First-principles data

formula; symmetry; case; functional; remark; result; experiment
RuW2NbO8; Cmmm, No. 65; +1.5% uniaxial strain parallel to [001]; DFT-PBEsol; -; "energy relative to the unstrained cell 1.971 meV/atom; uniaxial stress, positive in tension 3.944 GPa"; -
scrutinyite-type tin(IV) oxide; -; -; PET-OMAD-S (machine-learned potential); -; volume 11.9 Å³ per atom; SnO2 (P42/mnm): volume 11.92 Å³/atom (diffraction)
In4HfZrSi2O14; Cm, No. 8; -; SevenNet-l3i5 (machine-learned potential); without LO-TO splitting; top optical phonon 990 cm⁻¹; -
Co3PdGeSi3; R3, No. 146; -; DFT-PBE; -; energy of formation -0.39 eV per atom; -